InI (space group No. 63), 2D form, layer count 3
functional: PBE0@PBE
electron affinity: 2.74 eV

TiSiO₄ (space group No. 109), (110) face, 4.4 Å slab
functional: revPBE
electron affinity: 4.44 eV

LaCuOS (space group No. 187), (11-20) face, 6.0 Å slab
functional: PBE
electron affinity: 1.92 eV

CdZnSeTe (space group R3m), (11-20) surface, 19.7 Å film
functional: HSE06@PBE
electron affinity: 4.18 eV

r-BN (space group No. 160), 2D form, layer count 4
functional: HSE06
remark: doubtful
electron affinity: 0.91 eV
measured: BN (cubic, F-43m): electron affinity -0.3 eV

wurtzite SiC, (10-10) face, hydrogen-terminated film, 16.1 Å thick
functional: PBE
electron affinity: 2.38 eV

AlN (space group Fm-3m), (110) surface, 10.1 Å film
functional: PBE
electron affinity: 3.52 eV
measured: AlN (P63mc): electron affinity 1.9 eV

Hf₃Zr₂S₁₀ (space group No. 12), 2D form, number of layers: 1
functional: HSE06@PBE
electron affinity: 4.75 eV

TlI (space group No. 225), (110) face, 15.1 Å slab
functional: LDA
electron affinity: 3.40 eV
measured: TlI (Cmcm): electron affinity 3 eV

MgZnO2 (space group P3m1), (11-20) surface, 4.9 Å film
functional: PBE+D3
electron affinity: 3.06 eV

LaSi₂NbO₈ (space group No. 119), (100) face, 6.9 Å slab
functional: PBEsol
electron affinity: 4.61 eV

rhombohedral WS₂, 2D form, layer count 4
functional: PBE+D3(BJ)
remark: doubtful
electron affinity: 3.86 eV

Al5P3As2 (space group Imm2), (100) surface, 3.9 Å film
functional: HSE06@PBE
electron affinity: 3.48 eV

monoclinic Ag₂CO₃, (001) face, 14.8 Å slab
functional: HSE06@PBE
electron affinity: 5.13 eV

Hf₃SeS₅, 2D form
functional: HSE06
electron affinity: 4.85 eV

Bi₂Se₃ (space group No. 62), (001) face, 11.4 Å slab
functional: MS2
electron affinity: 4.30 eV

Sn₂SSe (space group No. 11), 2D form, number of layers: 1
functional: vdW-DF-cx
electron affinity: 3.44 eV

zinc-blende ZnSe (space group No. 216), (110) face, 16.2 Å slab
functional: r2SCAN
electron affinity: 3.95 eV
measured: electron affinity 4.12 eV ((110) face, photoemission ionisation energy minus band gap)

AlInN₂ (space group No. 160), (11-20) face, 8.2 Å slab
functional: HSE06@PBE
electron affinity: 4.09 eV

SnSe₂, 2D form
functional: PBE
electron affinity: 5.15 eV

W₂MoS₃Se₃ (space group No. 8), 2D form, number of layers: 1
functional: PBE+D3(BJ)
remark: doubtful
electron affinity: 3.80 eV

wurtzite ZnTe (space group P63mc), (11-20) surface, 8.7 Å film
functional: TPSS
electron affinity: 3.24 eV
measured: ZnTe (F-43m): electron affinity 3.5 eV (300 K)

monoclinic InSe, 2D form, number of layers: 1
functional: PBEsol+D3
electron affinity: 3.78 eV
measured: InSe (layered, R3m): electron affinity 4.45 eV (few layers)

Ga₃Al₃As₂PSb₃ (space group No. 157), (10-10) face, 12.5 Å slab
functional: PBEsol+D3
electron affinity: 4.15 eV

zinc-blende HgSe, (110) face, 17.4 Å slab
functional: HSE06
electron affinity: 5.00 eV

GaAlNAs (space group No. 156), (11-20) face, 3.5 Å slab
functional: PBEsol
electron affinity: 3.21 eV

alpha-Ga₂O₃, (0001) face, 6.7 Å slab
functional: BLYP
electron affinity: 3.81 eV
measured: Ga2O3 (β): electron affinity 4 eV (bulk)

SiGe (space group Imm2), (100) surface, 7.9 Å film, hydrogen-capped
functional: PBEsol
electron affinity: 3.46 eV

rock-salt KF, (001) face, 10.6 Å slab
functional: PBE+D4
electron affinity: 0.67 eV

Ga₆PAs₅ (space group No. 8), (010) face, 18.2 Å slab
functional: HSE06@PBE
electron affinity: 3.82 eV

Ga₂NAs (space group No. 160), (11-20) face, 7.2 Å slab
functional: PBEsol
electron affinity: 4.41 eV

CdHg2Zn3Se6 (space group Cm), (010) surface, 6.3 Å film
functional: HSE06@PBE
electron affinity: 4.19 eV